Q: What does DFT-r2SCAN give for tetragonal AuLaSb2 (space group P4/nmm) (keeping the LaCoSb2 lattice) (remark: without LO-TO splitting)?
A: The highest-frequency Γ mode without LO–TO splitting is 165 cm-1.

Q: What does PET-OMat-S (machine-learned potential) give for tetragonal GaGeMn2 (space group I4mm) (remark: without LO-TO splitting)?
A: The highest-frequency Γ mode without LO–TO splitting is 335 cm-1.

Q: What does optB88-vdW give for wurtzite cadmium(II) telluride (-1% strain applied along the [0001] axis) (remark: without LO-TO splitting)?
A: The highest-frequency Γ mode without LO–TO splitting is 141 cm-1.
Experimentally, unstrained CdTe (F-43m) has a highest zone-centre phonon of 141 cm⁻¹ (Raman scattering).

Task: estimate the DFT-PBEsol result for monoclinic As2GaIn5Sb4 (space group C2) (+1.5% equibiaxial strain in (001)) (remark: without LO-TO splitting).
Answer: highest-frequency Γ mode without LO–TO splitting 209 cm-1

Q: What does rVV10 give for AsSeCl (space group P3m1) (-1.5% biaxial strain in the (0001) plane) (remark: without LO-TO splitting)?
A: The highest-frequency Γ mode without LO–TO splitting is 268 cm-1.

Task: estimate the SevenNet-0+D3(BJ) (machine-learned potential) result for rhombohedral BiCl6LiNa2 (space group R3) (remark: without LO-TO splitting).
Answer: highest-frequency Γ mode without LO–TO splitting 255 cm-1

Q: What does PET-MAD-S 1.6+D3(BJ) (machine-learned potential) give for rhombohedral ordered AlSe0.5S0.5 (space group R3m) (remark: without LO-TO splitting)?
A: The highest-frequency Γ mode without LO–TO splitting is 454 cm-1.

Task: estimate the r2SCAN+rVV10 result for hexagonal tin(II) selenide (space group P6_3mc) (keeping the GeSe lattice) (remark: without LO-TO splitting).
Answer: highest-frequency Γ mode without LO–TO splitting 239 cm-1